Calculations on rhombohedral La2SeCl2F2 (R-3m, rhombohedral) with r2SCAN+rVV10 yield a volume of 22.5 Å³/atom.

Calculations on CaMgNiH4 (P213) with r2SCAN+rVV10 yield a volume of 10.6 Å³/atom.

With DFT-r2SCAN, we obtain for tetragonal AlZn2LiTe4 (I-42m, tetragonal) a volume of 29.2 Å³/atom.

Calculations on trigonal Nb7Si2O11 (P-3m1, trigonal) with DFT-r2SCAN yield a volume of 11.3 Å³/atom.

Calculations on tetragonal SrCs2F4 (I4/mmm, tetragonal) with DFT-r2SCAN yield a volume of 23.9 Å³/atom.

Calculations on tetragonal Al4Gd (I4/mmm, tetragonal) with DFT-r2SCAN yield a volume of 20.0 Å³/atom.

Calculations on NaCaCrF6 (P6322) with DFT-PBEsol yield a volume of 13.5 Å³/atom.

Calculations on Cs2FeCl5 (P4/mmm) with r2SCAN+rVV10 yield a volume of 32.2 Å³/atom.

Calculations on hexagonal Ru3Hf3Ge2Sb (P-62m, hexagonal) with DFT-r2SCAN yield a volume of 17.1 Å³/atom.

With r2SCAN+rVV10, we obtain for triclinic As2S (P-1, triclinic) a volume of 24.5 Å³/atom.

With DFT-r2SCAN, we obtain for orthorhombic LuB2C2 (Pbam, orthorhombic) a volume of 9.9 Å³/atom. When LuB2C2 (P4/mbm) is measured, the volume is 9.76 Å³/atom (diffraction).

With DFT-r2SCAN, we obtain for CaB2O4 (Ama2) a volume of 9.0 Å³/atom. In the lab, CaB2O4 (Pccn) shows a volume of 10.35 Å³/atom (diffraction).

Calculations on hexagonal ZnCa2Ge3 (P6/mmm, hexagonal) with DFT-r2SCAN yield a volume of 22.1 Å³/atom.

With DFT-PBE, we obtain for Li2Be5H12 (I-4) a volume of 8.6 Å³/atom.

With r2SCAN+D4, we obtain for HgI2 (C2/m) a volume of 41.4 Å³/atom. As measured, HgI2 (P42/nmc) has a volume of 39.67 Å³/atom (200 K, diffraction).

With DFT-r2SCAN, we obtain for tetragonal CrScSi (P4/nmm, tetragonal) a volume of 17.1 Å³/atom.